Calculated properties

| Crystal | Symmetry | Case | measured | Method | Remark | Result |
|---|---|---|---|---|---|---|
| Co-Pt-Ni compound CoPt<sub>2</sub>Ni | Pmmm | (110) surface, 8.7 Å film | - | EAM (force field) | - | surface energy σ 2.4 J m⁻² |
| dhcp Al | - | - | - | LDA | - | density of states N(E) averaged over approximately E<sub>F</sub> ± 0.2 eV 0.423 states/eV per atom; Fermi-surface average of v<sub>F</sub> 12.56 10⁵ m/s |
| TiHfCN | I-4m2 | Bi<sub>Ti</sub> center, 1 in 8 | - | r²SCAN | - | substitution energy 7.9 eV |
| Co<sub>2</sub>HfSi<sub>2</sub> (cobalt hafnium silicide) | I4/mmm | (100) surface, 3.7 Å film | - | WC | - | vacuum work function 4.5 eV |
| Pb-Bi compound PbBi | P4/mmm | (110) surface, 15.0 Å film | - | r2SCAN+SOC | - | surface energy σ 0.3 J m⁻² |
| Fe3Co | Immm | - | - | PET-OMat-S (machine-learned potential) | - | formation energy 0.0 eV per atom |
| GaAl<sub>2</sub>P<sub>2</sub>As (010) surface | Imm2 | 5.9 Å film | - | PBEsol | - | surface energy σ 1.0 J m⁻² |
| CaCdF<sub>4</sub> (calcium cadmium fluoride) | R-3m | (11-20) surface, 3.8 Å film | - | HSE06@PBE | - | calculated bandgap 6.5 eV |
| RuAl2 | P-3m1 | (10-10) surface, 9.9 Å film | - | r²SCAN | - | density of states N(E) averaged over approximately E<sub>F</sub> ± 0.2 eV 0.551 states/eV per atom |
| Ta-Mo compound TaMo | Cmmm | (100) surface, 11.2 Å film | - | PBEsol | - | calculated bandgap 0.0 eV |
| Ti-Au compound TiAu<sub>2</sub> | I4/mmm | (100) surface, 3.4 Å film | - | PBEsol | - | vacuum work function 4.8 eV |
| monoclinic InGaAl2O6 | No. 8 | neutral Al vacancy (V_{Al}) (4-fold site), supercell size: 30 atoms | - | PBEsol | - | net spin magnetisation per cell 3 μ_B; maximum site-projected spin moment 0.464 μ_B |
| TiSiO<sub>4</sub> (010) surface | Cmmm | 15.7 Å film | - | r²SCAN | - | surface energy σ 1.3 J m⁻² |
| SnS (tin sulfide) | Pnma | (010) surface, 8.1 Å film | - | PBEsol | - | surface energy σ 0.4 J m⁻² |
| In<sub>2</sub>NP (11-20) surface | P3m1 | 9.7 Å film | - | PET-MAD-S 1.6 (machine-learned potential) | - | surface energy σ 0.5 J m⁻² |
| Sr<sub>2</sub>ZrSnO<sub>6</sub> (strontium zirconium tin oxide) | P4/mbm | - | - | PBE | - | cell volume per atom 14 Å3/atom |
| TiGeSi | Imm2 | Al<sub>Ge</sub> center, 20% Al | - | rev-vdW-DF2 | - | density of states N(E) averaged over approximately E<sub>F</sub> ± 0.4 eV 0.599 states/eV per atom |
| W<sub>3</sub>MoS<sub>6</sub>Te<sub>2</sub> | Pm | - | - | PET-OMat-S+D3(BJ) (machine-learned potential) | - | cell volume per atom 20 Å3/atom |
| Zr-Ni compound ZrNi | - | (001) surface slab, about 8 Å thick | - | LDA | - | vacuum work function 3.6 eV |
| MoSi<sub>7</sub>C<sub>8</sub> | R3m | - | - | PBEsol | - | formation energy -0.1 eV per atom |
| WSSe | - | sheet, under -1% of biaxial strain in its plane | - | HSE06@PBE | doubtful | E<sub>vac</sub> − E<sub>CBM</sub> 2.9 eV |
| rock-salt PbSe | - | - | smallest direct gap 0.29 eV (rocksalt, 300 K) | LDA | - | calculated smallest direct gap 0.154 eV |
| HfS<sub>3</sub> (hafnium sulfide) | P2<sub>1</sub>/m | nanosheet, 1 layer | HfS3 (monoclinic ZrSe3-type, P21/m): smallest direct gap 2.3 eV (nanostructure, UV-vis-NIR absorption) | PBE+D3(BJ) | - | calculated smallest direct gap 1.147 eV |
| 2H-MoTe<sub>2</sub> | - | - | a = 3.52, c = 13.91 Å (single crystal, 100 K, single-crystal X-ray diffraction) | rev-vdW-DF2 | - | cell length a 3.534 Å; unit-cell parameter c 14.05 Å |
| β-Si<sub>3</sub>N<sub>4</sub> (0001) surface | P6<sub>3</sub>/m | 7.3 Å film | - | RPBE | - | E<sub>vac</sub> − E<sub>VBM</sub> 5.6 eV |
| VW | Cmmm | - | - | LDA | doubtful | density of states N(E) averaged over approximately E<sub>F</sub> ± 0.4 eV 0.868 states/eV per atom |
| rhombohedral CrCl<sub>3</sub> | R-3 | nanosheet, 1 layer | CrCl3 (2D monolayer of edge-sharing CrCl6 octahedra, R-3): band gap 2.68 eV (monolayer, film, 4.3 K, scanning tunnelling spectroscopy) | rev-vdW-DF2 | - | calculated bandgap 1.8 eV |
| CuPt-ordered In<sub>0.5</sub>Ga<sub>0.5</sub>Sb (11-20) surface | - | 4.4 Å film | - | LDA | - | average nearest-neighbor distance 2.633 Å; height difference between the highest and lowest nuclei in the film 3.009 Å; shortest interatomic contact 2.581 Å |
| Ti-Ni compound TiNi<sub>5</sub> | F-43m | neutral Ni<sub>Ti</sub> center, 24-atom cell, Ni-rich | - | PET-OMat-S (machine-learned potential) | - | defect formation enthalpy ΔH<sub>f</sub> 1.5 eV |
| orthorhombic MgSiN<sub>2</sub> (010) surface | - | 12.9 Å film | - | r²SCAN | - | average nearest-neighbor distance 1.795 Å; height difference between the highest and lowest nuclei in the film 11.65 Å; shortest interatomic contact 1.634 Å |
| ordered Ga<sub>0.5</sub>Al<sub>0.5</sub>P (11-20) surface | R3m | 7.8 Å film | - | WC | - | E<sub>vac</sub> − E<sub>CBM</sub> 4.1 eV |
| NaNbO3 | R3c | Mo substituting for Nb, 1 in 6 | - | PBE | doubtful: the moment doesn't fit the electron count, so bands are partly filled on this k-mesh | net spin magnetisation per cell 0.500 μ_B; maximum site-projected spin moment 0.289 μ_B |